First-principles data

rhombohedral WCo4NiSi9 in R3m, #160, neutral Co vacancy defect (site 1 of 4), 45-atom host supercell / AM05 / density of states within about 0.4 eV of the Fermi level: 0.336 states/eV per atom
monoclinic HfVS2Se2 in Cm, #8 / PBEsol+DMFT / largest lasting moment of a d shell in the paramagnet: 1.042 μB / largest instantaneous moment of a d shell: 1.984 μB
tetragonal CrBr2 in P4_2/mnm, #136, (001) surface plane, thickness t = 5.6 Å / PET-OMat-S+D3(BJ) (machine-learned potential) / surface energy: 0.6 J/m2
ZnPS3 in R-3, sheet, 4 layers / rVV10 / calculated smallest direct gap: 2.152 eV
tetragonal MnCo3Al2 in P4/mmm, #123, (101) surface plane, thickness t = 10.7 Å / PET-OMat-S (machine-learned potential) / surface energy: 2.6 J/m2
tetragonal Sc2TiPt9 in P4/mmm, #123, neutral Sc vacancy defect, pure-element reservoirs, 24-atom supercell / r²SCAN / defect formation energy: 5.4 eV
monoclinic Hg2ZnS2Se in Cm, #8, substitutional Te on the S site (site 4 of 4), 1-in-12 replacement / HSE06 (remark: doubtful: it includes the strain energy of another functional's geometry) / substitution energy: 0.4 eV
tetragonal AgCuAl3 in I4mm, #107 / rev-vdW-DF2 / calculated band gap: 0.0 eV
monoclinic Ta5Mo3 in C2/m, #12, substitutional Zr on the Ta site (site 3 of 3), 1-in-15 replacement / PET-MAD-S 1.6 (machine-learned potential) / substitution energy: 0.4 eV
Pb4SeTe3 in P-1, Bi substituting for Pb (next to 1 Se and 5 Te), 1 in 16 / PBEsol / substitution energy: 0.8 eV
BaIrO3 in C2/c, K substituting for Ba (10-fold site), 1 in 6 / r²SCAN / lattice constant a: 5.728 Å / lattice constant b: 9.881 Å / lattice constant c: 14.32 Å / mean distance from the doped site to its 10 nearest neighbours: 2.843 Å / change in volume per atom: -1.129 %
rhombohedral Ba2SrTeO6 in R-3, #148, substitutional Na on the Ba site, 1-in-8 replacement / HSE06 (remark: doubtful: it includes the strain energy of another functional's geometry) / substitution energy: 5.7 eV
tetragonal Sc4ZrAg3 in P4/mmm, #123, neutral Ag vacancy defect (14-fold site), 32-atom host supercell / LDA / density of states within about 0.4 eV of the Fermi level: 1.192 states/eV per atom
trigonal NiAl5 in P-3m1, #164, (11-20) surface plane, thickness t = 5.6 Å / PBEsol / surface energy: 1.3 J/m2
gamma-PdCl2 in P21/c, sheet, 4 layers / HSE06 / electron affinity: 5.5 eV
monoclinic Sr3Cu2In4 in C2/m, #12, (110) surface plane, thickness t = 8.6 Å / AM05 (remark: doubtful: it includes the strain energy of another functional's geometry) / surface energy: 0.7 J/m2
chalcopyrite CuAlSe2, substitutional Sb on the Al site, 1-in-8 replacement / GW (G0W0 from r2SCAN) / calculated widest gap near the Fermi level: 1.387 eV / calculated gap between filled and empty levels: 1.387 eV; vs measured: undoped CuAlSe2 (I-42d): band gap = 2.5 eV (optical absorption and thermoreflectance)
triclinic Ag3Zn4Al4 in P-1, #2 / r2SCAN+rVV10 / density of states within about 0.4 eV of the Fermi level: 0.286 states/eV per atom
tetragonal LiPdH in P4/mmm, #123, (110) surface plane, thickness t = 3.9 Å / r²SCAN / surface energy: 1.0 J/m2
rhombohedral ScInSe2 in R3m, #160 / r²SCAN / energy of formation: -1.4 eV/atom
triclinic Hf4S3Se3Te2 in P1, #1, neutral Te-on-Se antisite defect (site 2 of 3), pure-element reservoirs, 24-atom supercell / HSE06+D3(BJ) (remark: doubtful: it includes the strain energy of another functional's geometry) / defect formation energy: 0.8 eV
tetragonal SrMg2SnSi in I4mm, #107 / LDA / energy of formation: -0.4 eV/atom
rhombohedral Cu6Al in R-3m, #166, (0001) surface plane, thickness t = 14.3 Å / EAM (force field) / surface energy: 1.5 J/m2
cubic IrBiSe in P2_13, #198, substitutional Te on the Bi site, 1-in-8 replacement / vdW-DF-cx (remark: doubtful: it includes the strain energy of another functional's geometry) / substitution energy: 0.1 eV